Calculated properties

PBEsol predicts that the $\mathrm{Pb_{Al}}$ defect (site 3 of 3) in Sc$_{2}$GaAl$_{3}$N$_{6}$ (scandium gallium aluminum nitride) in P4mm, no. 99 (substituted fraction x = 1/12) has a computed E$_{LUMO}$ − E$_{HOMO}$ of 0.000 eV.
sX-LDA gives Hg$_{3}$Cd$_{2}$Se$_{2}$TeS$_{2}$ in Pm, no. 6 (remark: doubtful: it includes the strain energy of another functional's geometry) an enthalpy of mixing ΔH$_{mix}$ from the R3m end members Cd$_{2}$Hg$_{3}$Se$_{2}$Te$_{3}$ and Cd$_{2}$Hg$_{3}$Se$_{2}$S$_{3}$ of 15.58 meV/atom.
PBEsol predicts that the (001) surface of NpS (neptunium sulfide) in Fm$\bar{3}$m, no. 225 (film thickness 8.1 Å) has a surface energy γ of 1.1 J m-2.
vdW-DF3-opt1 predicts that Hf3Zr3FeSn2 in P-62m (remark: doubtful: it includes the strain energy of another functional's geometry) has an enthalpy of mixing ΔH$_{mix}$ from the P$\bar{6}$2m end members Zr$_{6}$FeSn$_{2}$ and Hf$_{6}$FeSn$_{2}$ of 34.11 meV/atom.
r2SCAN gives the $\mathrm{S_{Se}}$ defect (site 1 of 3) in a sheet of ordered WSe$_{1.5}$Te$_{0.5}$ (8.33% S doping) (remark: doubtful) an EA of 5.2 eV.
r2SCAN+D3(BJ)-ATM gives a neutral V vacancy in a sheet of MgV2O2F8 (26-atom cell, from the pure elements) a formation energy of 16.7 eV.
PBEsol+DMFT gives the $\mathrm{Cr_{W}}$ defect in 2H-WSe$_{2}$ (substituted fraction x = 1/8) a largest lasting magnetic moment of any d shell in the paramagnetic regime of 0.091 μ_B and a largest instantaneous d-shell magnetic moment of 1.966 μ_B.
PBEsol predicts that a neutral Pt vacancy in Hf6PtSn in Pm-3 (32-atom cell) has a DOS near E$_{F}$ (about ±0.4 eV) of 0.947 states/eV per atom.
LDA gives a film with its surfaces parallel to the (010) planes of intermetallic Ta$_{5}$Ru (approx. thickness: 14 Å, orientation: {110} (parent cubic basis)) a DOS near E$_{F}$ (about ±0.2 eV) of 0.863 states/eV per atom.
HSE06 predicts that Y$_{4}$SiAs$_{2}$Se(100) in I$\bar{4}$m2, no. 119 (film thickness 14.3 Å) has a computed band gap of 0.0 eV.
r2SCAN gives the (11$\bar{2}$0) surface of SrZn$_{2}$P$_{2}$ (strontium zinc phosphide) in P$\bar{3}$m1, no. 164 (film thickness 6.1 Å) a computed band gap of 1.1 eV. In experiments on SrZn2P2 (P-3m1), the optical gap is 1.7 eV (an indirect gap, at an unstated temperature, from a diffuse-reflectance Tauc plot, on a powder).
r2SCAN predicts that intermetallic Ca$_{2}$IrZn$_{6}$(0001) in P$\bar{3}$m1, no. 164 (film thickness 11.9 Å) has a mean nearest-neighbour (NN) spacing of 2.668 Å, a separation of the film's two opposite outermost atomic planes of 10.01 Å and a min. internuclear distance of 2.528 Å.